compound & symmetry & system & experiment & method & remark & result \\
\hline
Sc3GaO6 & R-3, rhombohedral & NM calculation & - & r²SCAN & - & bulk modulus B0 190 GPa \\
Na3Cd4 (017) & Immm, orthorhombic & - & - & r2SCAN+rVV10 & - & surface formation energy 0.5 J m-2 \\
Cu2MgSiSe3S & Cm, monoclinic & - & - & HSE & - & calculated Eg^dir 2.22 eV; calculated band gap with SOC 2.19 eV; D_calc 4.36 g/cm^3; decomposition energy (negative if stable) 7 meV per atom \\
Al4SiC4 & Pnma, orthorhombic & - & - & r2SCAN+rVV10 & - & rigidity modulus 135 GPa; E 324 GPa \\
Mn5Si3-type Zr5Si3 & - & - & - & r²SCAN & - & electron-phonon resistivity at 300 K along the direction of highest conductivity 25.52 uOhm cm \\
Cu3SeBr2 & Imm2 & (051) surface & - & r²SCAN & - & surface formation energy 0.2 J m-2 \\
Li11TiP5 & Cm, monoclinic & - & - & r²SCAN & - & rigidity modulus 34 GPa; E 80 GPa \\
YbAuIn & P-62m & - & volume = 23.06 Å³/atom (293 K, diffraction) & r²SCAN & - & atomic volume 23 Å3/atom \\
Ca2NiGaO5 & Ima2 & - & - & r²SCAN & - & D_calc 4.53 g/cm^3; decomposition energy (negative if stable) 13 meV per atom; cohesive energy per atom 5.22 eV atom⁻¹; N(EF) 0.08 per eV per atom \\
wolframite-type InTaO4 & - & temperature: 300, grain: 20, mass of: In, mass: 24.3 & - & Boltzmann equation in r2SCAN, with In's mass set to 24.3 & - & average lattice thermal conductivity at 300 K (BTE, r2SCAN) with the atomic mass of one element changed 12.80 W/(m K); phonon thermal conductivity κph in the highest-κ direction at 300 K, from the Boltzmann equation with r2SCAN and a modified mass for one element 16.59 W/(m K); r2SCAN BTE phonon thermal conductivity κph in the direction of poorest heat conduction at 300 K, with one element assigned a different mass 9.66 W/(m K); r2SCAN-BTE phonon thermal conductivity anisotropy factor (highest/lowest direction) at 300 K after changing the atomic mass of one element 1.72; r2SCAN BTE isotope-pure κph at T = 300 K, averaged over directions, with one element assigned a different mass 12.81 W/(m K); mean phonon Γ/ω at 300 K (r2SCAN BTE, atomic mass of one species altered) 1.40 % \\
ZrSeS & P3m1 & - & - & TASK & - & calculated Eg^dir − Eg (TASK) 0.61 eV \\
CuBC4N4 & P-43m, cubic & - & density = 1.849 g/cm³ (from X-ray cell) & r²SCAN & - & D_calc 1.90 g/cm^3; decomposition energy (negative if stable) 492 meV per atom; cohesive energy per atom 5.76 eV atom⁻¹ \\
PbTi(BO3)2 & R-3, rhombohedral & - & - & r²SCAN & - & rigidity modulus 55 GPa; E 143 GPa \\
Cu2SnSe2S & Cc, monoclinic & temperature: 300 & - & Boltzmann equation in r2SCAN & without scattering by electrons & lattice thermal conductivity (κxx + κyy + κzz)/3 at 300 K (r2SCAN, BTE) 3.62 W/(m K); lowest directional κL at 300 K (r2SCAN) 3.32 W/(m K); lattice thermal conductivity anisotropy κ_max/κ_min at 300 K (r2SCAN) 1.22 \\
Ag2SnTe2Se & Cmc21, orthorhombic & temperature: 300 & - & HSE & - & κL along c at 300 K (HSE06, phonon BTE) 0.83 W/(m K) \\
Lu2MoO6 & C2/c & - & - & AMSET without the carriers' screening of phonons (r2SCAN's bands fitted to HSE06's, with spin-orbit coupling) & - & POP share of the total electron scattering rate at 900 K (pure crystal) 92 %; n-type power factor anisotropy at 900 K (AMSET, best-axis peak over worst-axis value at the same doping) 10.5; (S²σ)_max along the best-performing axis (n-type, T = 900 K, AMSET) 0.7 μW/(cm K²); electrical conductivity at an electron concentration of 10¹⁹ cm⁻³ and 900 K (AMSET) 0.00 S/cm; electron drift mobility μ computed using AMSET at a carrier density of 10¹⁹ cm⁻³ and 900 K 0.0 cm²/(V s) \\
BiAsTe3 & P21/m, monoclinic & - & - & AMSET without the carriers' screening of phonons (r2SCAN's bands fitted to HSE06's, with spin-orbit coupling) & - & electron mobility at 900 K (AMSET) 18 cm²/(V s); AMSET power factor at 900 K and optimal electron doping 14.5 μW/(cm K²); S (AMSET, ne = 10¹⁹ cm⁻³, T = 900 K) -179 uV/K; zT_max (n-type, 900 K, assumed κ_lat) 0.80; second-best-axis μn at 900 K computed with AMSET 23 cm²/(V s); polar optical phonon scattering rate of electrons in the pure crystal at 900 K 157.4 per ps \\
YSb3Te6 & R3m & - & - & r2SCAN+rVV10 & - & D_calc 6.12 g/cm^3; decomposition energy (negative if stable) 15 meV per atom; cohesive energy per atom 3.28 eV atom⁻¹ \\
Sc7In3 & Immm, orthorhombic & - & - & GGA-PBEsol & - & bulk modulus B0 70 GPa \\
Sr3Pd2P3 (041) & Cmcm, orthorhombic & - & - & r²SCAN & - & surface formation energy 0.8 J m-2 \\
Mg2HgTe3 & Cc, monoclinic & - & - & HSE & - & a-axis lattice thermal conductivity at 300 K (BTE, HSE06) 1.82 W/(m K); HSE06 phonon thermal conductivity in the b direction at 300 K from Boltzmann transport theory 1.55 W/(m K); κL along c at 300 K (HSE06, phonon BTE) 1.89 W/(m K); thermal-conductivity-weighted median phonon mean free path at 300 K from HSE06 BTE calculations 146.5 nm; orientation-averaged phonon thermal conductivity at 300 K excluding phonon-isotope scattering (BTE with the HSE06 hybrid functional) 1.75 W/(m K); 4ph share of the total scattering rate of heat-carrying phonons at 300 K (HSE06 phonon BTE) 21.1 % \\
KPd2In3 & Cmcm, orthorhombic & - & - & r²SCAN & - & clean-limit λL (r2SCAN, SOC-corrected where applicable) 56 nm; clean-limit coherence length (r2SCAN, with any SOC correction) 2669 nm; electron–phonon coupling constant times mean square phonon energy 48.4 meV²; Allen-Dynes logarithmic average frequency ωln (r2SCAN, any SOC correction included) 8.7 meV \\
BaGeO3 & P212121, orthorhombic & - & - & r²SCAN & - & net spin moment 0.0 μB per atom \\
HgBeTe2 & I-42d, tetragonal & - & - & Boltzmann equation in r2SCAN & - & r2SCAN coherence fraction κC/(κP + κC) at 300 K 5.26 %; lattice thermal conductivity anisotropy ratio κ_max/κ_min at 300 K (BTE, r2SCAN) 1.10; lowest directional κL at 300 K (r2SCAN, phonon BTE) 1.56 W/(m K); mean phonon Γ/ω (r2SCAN, 300 K) 2.5 %; lattice thermal conductivity (κxx + κyy + κzz)/3 at 300 K (r2SCAN, BTE) 1.66 W/(m K) \\